Crystal	Symmetry	System	observed	Functional	Remark	Result
tetragonal calcium fluoride (CaF2)	P42/mnm	-	CaF2 (Fm-3m): volume 13.59 Å³/atom (298 K, diffraction)	GGA-PBEsol	-	volume per atom 15.7 Å³/atom
L10 TiGa	-	+1.6% equibiaxial strain in (001)	-	SevenNet-0 (machine-learned potential)	-	volume per atom 15.9 Å³/atom
tetragonal LiAgGa2S4	I-42m	-	-	HSE06@PBE	-	computed minimum vertical band gap 2.597 eV
rutile tin dioxide	P42/mnm	+1.5% uniaxial deformation along [001]	-	rigid-ion Morse (force field)	-	lowest Γ-point phonon frequency excluding acoustic modes (imaginary reported as negative) 171.1 cm-1
Ba2ZrPbO6	P4/mmm	+1% biaxial strain in the (110) plane	-	GGA-PBEsol	doubtful	hole effective mass (harmonic mean over directions) 1.206 m_0
IrTe2	P-3m1	-	-	r2SCAN+rVV10	doubtful: it includes the strain energy of another functional's geometry	E_f -0.31 eV per atom
orthorhombic BiSbS3	Immm	at 2 GPa	-	r2SCAN+D3(BJ)	doubtful	density of electronic states g(E) within roughly 0.2 eV on either side of the Fermi level 0.299 states/eV per atom
monoclinic HfTaSe4	P2/m	-	-	LAK	doubtful: it includes the strain energy of another functional's geometry	E_f -1.07 eV per atom
gamma′-AlNi3	-	-	formation enthalpy -36.6 kcal/mol (L1_2)	SevenNet-l3i5 (machine-learned potential)	-	E_f -0.46 eV per atom
HfVTiN3	P3m1	-	-	PET-OMat-S (machine-learned potential)	-	compression modulus 238 GPa
zinc telluride (ZnTe)	-	+2.25% equibiaxial strain in (001)	unstrained ZnTe (F-43m): static permittivity 10 (298 K, unclamped)	GGA-PBEsol	doubtful	static dielectric constant κ 11.8
HfPtSi	F-43m	-	-	r²SCAN	-	static dielectric constant κ 17.9
hexagonal NbMoS2Se2	P-6m2	-1.5% equibiaxial strain in (0001)	-	rev-vdW-DF2	-	(0001) out-of-plane strain 0.569 %
cubic TiCo2Bi	Fm-3m	-	-	LDA	doubtful	volume per atom 13.9 Å³/atom
orthorhombic Ti2N2O	Cmc21	-	-	PBE+U	-	computed minimum vertical band gap 2.330 eV
Pb2ZrRuO6	Pmm2	-	-	GGA-PBE	-	magnetic moment per atom 0.19 Bohr magnetons per atom
InTe	Fm-3m	at 4 GPa	InTe (Fm-3m) at ambient pressure: volume 29.22 Å³/atom (diffraction)	AM05	-	volume per atom 27.7 Å³/atom
cubic La2FeZrS6	Fm-3m	-	-	GGA-PBEsol	-	volume per atom 19.8 Å³/atom
tetragonal ordered CdSe0.25Te0.75	I-42m	-	-	Stillinger-Weber (force field)	-	volume per atom 32.3 Å³/atom
Cs2AuF4	I4/mmm	-	-	LDA	-	computed energy gap 0.00 eV
gallium antimonide (GaSb)	-	-1.5% equibiaxial strain in (111)	-	GGA-PBE	-	strain energy 4.792 meV atom⁻¹; mean in-plane stress σ∥ (positive = tensile) -1.667 GPa
Eu3Rh4Si16	I4/mmm	-	-	PBE+U	-	E_f -0.40 eV per atom
monoclinic Rh2NiCu2Al5	C2/m	+0.8% uniaxial deformation along [010]	-	SevenNet-0 (machine-learned potential)	-	volume per atom 14.2 Å³/atom
trigonal ordered Mg0.25Cd0.75O	P3m1	+1% uniaxial deformation along [0001]	-	LDA	doubtful: the gap is so narrow that the bands may be crossed or inverted	computed energy gap 0.05 eV